Simulation summary

At the GGA-PBEsol level, SnPbZrHfO₆ (Imm2, no. 44) shows a volume of 14.1 Å³/atom. At the PET-MAD-S 1.6 (machine-learned potential) level, ordered Ga₀.₂₅Al₀.₇₅N (Pm, no. 6) (ordered Pm structure with 42% unlike-atom pairs) shows a volume of 10.7 Å³/atom. According to GFN1-xTB (tight binding), IrNi₃Si₈ (P4/mmm, no. 123) has a volume of 15.3 Å³/atom. At the GGA-PBE level, ordered PbGe₀.₅Si₂.₅ (Cmm2, no. 35) (uniaxial strain ∥ [001]: +1.6%) shows a volume of 25.6 Å³/atom. According to PET-OMat-S (machine-learned potential), CuGaSSe (Cc) has a volume of 20.8 Å³/atom. According to DFT-LDA, ordered Mg₀.₂₅Zn₀.₇₅O (Cm, no. 8) (Cm site ordering) has a volume of 11.4 Å³/atom. According to r²SCAN, Nb₃Al₅ (Pmmm, no. 47) has a volume of 16.2 Å³/atom. According to rev-vdW-DF2, NiBrCl (Cc) has a volume of 23.5 Å³/atom. At the PBE+U level, K₃Ag₂MnF₉ (P4/mmm, no. 123) shows a volume of 16.5 Å³/atom. At the AM05 level, cubic strontium fluoride shows a volume of 16.3 Å³/atom. In the lab, it shows a volume of 15.54 Å³/atom (diffraction). At the PBE+U level, EuCu2Sb2 (P4/nmm) shows a volume of 22.7 Å³/atom. According to MACE-MPA-0 (machine-learned potential), ordered NiGe₀.₅Si₀.₅ (Pmc2₁, no. 26) ((010) in-plane biaxial strain of +3%) has a volume of 13.2 Å³/atom. At the GGA-PBEsol level, TaNbNi2Al4 (Cm) (at 10 GPa) shows a volume of 13.6 Å³/atom. At the PET-OMat-S+D3(BJ) (machine-learned potential) level, chalcopyrite copper indium diselenide ((001) in-plane biaxial strain of -0.5%) shows a volume of 24.3 Å³/atom. As measured, unstrained CuInSe2 (I-42d) has a volume of 24.30 Å³/atom (293 K, diffraction). According to GGA-PBEsol, SrCdSn₂O₆ (R3, no. 146) has a volume of 13.8 Å³/atom. According to PBE+D3, In2NP (P-6m2) has a volume of 21.4 Å³/atom.